## trigonal CaZnOS (#156)
HSE06 results
largest normal-mode wavenumber at the simulation cell's Brillouin-zone center: 536.6 1/cm

## orthorhombic Sr2Y2AgAuSe2Te4 (#38)
r2SCAN+D3(BJ)-ATM results
calculated energy gap: 1.15 eV

## cubic Mo6CuAg (#200)
PET-OMat-S (machine-learned potential) results
polycrystalline longitudinal elastic wave velocity vl: 4.976 km/s
S-wave velocity of the polycrystalline material: 1.945 km/s
elastic Debye temperature θD: 263.4 K

## Cd2AlNO2 (Cmc21)
HSE06 results
volume: 13.9 Å³ per atom

## rhombohedral CaIn2P2 (#166)
PET-OMAD-S (machine-learned potential) results
stiffness matrix element C44: 28.85 GPa
ν_VRH: 0.250
polycrystalline longitudinal elastic wave velocity vl: 4.714 km/s
S-wave velocity of the polycrystalline material: 2.722 km/s
elastic Debye temperature θD: 311.0 K

## CdZn4Al2 (C2/m)
PBEsol results
⟨dNN⟩ (Cd site, 20-fold coordination): 3.262 Å

## Ta2Ag (I4/mmm)
PET-OMAD-S (machine-learned potential) results
volume: 17.2 Å³ per atom

## orthorhombic Nb2Pd3 (#71)
r²SCAN results
lattice parameter a: 2.792 Å
cell length b: 3.996 Å
unit-cell parameter c: 14.21 Å
ρ: 10.58 g/cm³
nearest-neighbor distance averaged over all atoms: 2.771 Å
shortest Nb–neighbor distance in the first coordination shell: 2.766 Å

## tetragonal SnMgSSe (#115)
HSE06 results
calculated energy gap: 0.98 eV

## wolframite-type InVO4, +1.5% biaxial strain in the (100) plane
r²SCAN results
remark: without LO-TO splitting
highest Γ-point phonon frequency: 819 1/cm
measured: unstrained InVO4 (Cmcm): highest zone-centre phonon 918 cm⁻¹ (Raman)

## InAlAsSb (P2221)
PET-MAD-S 1.6 (machine-learned potential) results
remark: without LO-TO splitting
highest Γ-point phonon frequency: 330 1/cm

## trigonal ordered Mg0.5Zn0.5Se (#156), at 4.5 GPa
r²SCAN results
volume: 22.8 Å³ per atom

## trigonal Ga3Al3P2As4 (#156)
LDA results
conduction-band effective mass: 0.15 mₑ

## monoclinic Y2Co2RhSn (#12), on the lattice of Y2Co2RhGe
PBEsol results
nearest-neighbor distance averaged over all atoms: 2.599 Å
⟨dNN⟩ (Sn site, 6-fold coordination): 2.482 Å

## orthorhombic GaAl2P2N (#44)
PET-OMAD-S (machine-learned potential) results
formation energy: -0.51 eV/atom

## monoclinic Sc4O4IBr3 (#8)
r2SCAN+D3(BJ) results
ρ: 4.115 g/cm³
nearest-neighbor distance averaged over all atoms: 2.349 Å
lattice parameter a: 18.50 Å
cell length b: 3.771 Å
unit-cell parameter c: 7.084 Å
interaxial angle β in the conventional cell: 94.53 °

## rhombohedral Na2TlInF6 (#146), +3% shear strain between [0001] and [11-20]
PBEsol results
remark: without LO-TO splitting
highest Γ-point phonon frequency: 457 1/cm

## Ga4P3Sb (R3m)
PBEsol results
wavenumber of the lowest-lying optical phonon at the Brillouin zone centre (negative if imaginary): 43.74 1/cm
directionally averaged lattice thermal conductivity κL at room temperature: 20.52 W/(m K)
κL (⊥ c, 300 K): 24.85 W/(m K)
average lattice thermal conductivity of the isotopically pure crystal at room temperature: 21.25 W/(m K)

## tetragonal ordered In0.8Ga0.2Sb (#82)
PBEsol results
volume: 33.3 Å³ per atom

## InGa7Sb8 (R3m)
PBEsol results
volume: 29.3 Å³ per atom

## orthorhombic FeP4 (#20)
PBEsol results
formation energy: -0.50 eV/atom

## tetragonal NiCu2Pt (#123)
optB86b-vdW results
calculated energy gap: 0.00 eV

## rhombohedral SnGeSeTe (#160), at 1.5 GPa
PET-OMat-S (machine-learned potential) results
volume: 27.1 Å³ per atom

## monoclinic Pb2CdSnTe4 (#10)
HSE06 results
volume: 32.1 Å³ per atom